Computed values

Task: estimate the PBE+D3(BJ) result for SSeSn (P1, no. 1).
Answer: volume 24.0 Å³/atom

Task: estimate the PBEsol result for C5Hf2Ta3 (Cm, no. 8).
Answer: volume 11.9 Å³/atom

Q: What does PET-OMAD-S (machine-learned potential) give for GaInSTe (Pmn2_1, no. 31)?
A: The volume is 25.3 Å³/atom.

Task: estimate the PET-OMat-S (machine-learned potential) result for AsGaInP (Pmc2_1, no. 26).
Answer: volume 25.0 Å³/atom

Task: estimate the BLYP result for MgN4Si2Zn (Pc, no. 7).
Answer: volume 11.1 Å³/atom

Q: What does CHGNet 0.3.0 (machine-learned potential) give for L11 CoPt?
A: The volume is 13.6 Å³/atom.
Experimentally, CoPt (P4/mmm) has a volume of 13.34 Å³/atom (diffraction).

Q: What does PBEsol give for Co4Ge2PtRu2Si2 (P3m1, no. 156)?
A: The volume is 12.9 Å³/atom.

Q: What does PBEsol give for GeNi4Si3 (Amm2, no. 38)?
A: The volume is 11.7 Å³/atom.

Q: What does PBEsol give for beta-zinc pyrovanadate (C2/m, no. 12)?
A: The volume is 12.0 Å³/atom.
Experiment gives it a volume of 12.71 Å³/atom (diffraction).

Q: What does LDA give for Cd2SSe (P-4m2, no. 115)?
A: The volume is 25.7 Å³/atom.

Task: estimate the PBE result for O4TaW (P-42_1m, no. 113).
Answer: volume 11.7 Å³/atom

Q: What does GFN1-xTB (tight binding) give for Ge4Si3Sn (P-43m, no. 215)?
A: The volume is 24.1 Å³/atom.

Q: What does SevenNet-0+D3(BJ) (machine-learned potential) give for Li2NbO6Ta (R3, no. 146)?
A: The volume is 10.7 Å³/atom.

Task: estimate the PET-OMAD-S (machine-learned potential) result for As3Ca4In4Sb (R3m, no. 160).
Answer: volume 27.6 Å³/atom

Q: What does PET-OMat-S (machine-learned potential) give for Ag2Bi2S3Se (R-3m, no. 166)?
A: The volume is 23.3 Å³/atom.

Q: What does PBE give for GdSb2Y (R-3m, no. 166)?
A: The volume is 30.4 Å³/atom.

Q: What does PBE give for zinc-blende boron phosphide?
A: The volume is 11.7 Å³/atom.
Experimentally, it has a volume of 11.68 Å³/atom (diffraction).

Q: What does PBE give for SnHf3O8 (C2/m)?
A: The volume is 12.7 Å³/atom.

Task: estimate the PBEsol result for Si2CGe (Pmn21).
Answer: volume 14.8 Å³/atom

Task: estimate the PBEsol result for SeTeZn2 (P-4m2, no. 115).
Answer: volume 25.1 Å³/atom

Q: What does PBEsol give for Ga3Al2AsSb4 (Cm)?
A: The volume is 27.5 Å³/atom.

Task: estimate the ADP (force field) result for fcc nickel.
Answer: volume 10.9 Å³/atom
In experiments on it, the volume is 10.94 Å³/atom (293 K, diffraction).

Task: estimate the PBE result for Al3InO6 (Cm, no. 8).
Answer: volume 10.9 Å³/atom

Q: What does r2SCAN+rVV10 give for O2PbSn (Pmma, no. 51)?
A: The volume is 18.8 Å³/atom.

Q: What does SevenNet-l3i5 (machine-learned potential) give for half-Heusler NiSiTi?
A: The volume is 14.3 Å³/atom.
Experiment gives NiSiTi (Pnma) a volume of 13.19 Å³/atom (diffraction).

Q: What does PBEsol give for Co3Se4 (C2/m)?
A: The volume is 15.3 Å³/atom.
Experimentally, it has a volume of 16.29 Å³/atom (diffraction).

Task: estimate the LDA result for zircon-type hafnium orthosilicate.
Answer: volume 10.5 Å³/atom
Measurements on it find a volume of 10.73 Å³/atom (diffraction).

Q: What does PBE give for Ge2Si2TaTi (F222, no. 22)?
A: The volume is 15.4 Å³/atom.

Q: What does GFN1-xTB (tight binding) give for SiGe7 (P-43m)?
A: The volume is 24.0 Å³/atom.

Task: estimate the PBEsol result for Ge2NiTi (Pmn2_1, no. 31).
Answer: volume 14.3 Å³/atom

Q: What does MACE-MPA-0 (machine-learned potential) give for YB2 (Cmmm)?
A: The volume is 11.9 Å³/atom.
Experimentally, YB2 (P6/mmm) has a volume of 12.12 Å³/atom (diffraction).

Task: estimate the MACE-MPA-0 (machine-learned potential) result for AlGaO3 (R3c, no. 161).
Answer: volume 9.3 Å³/atom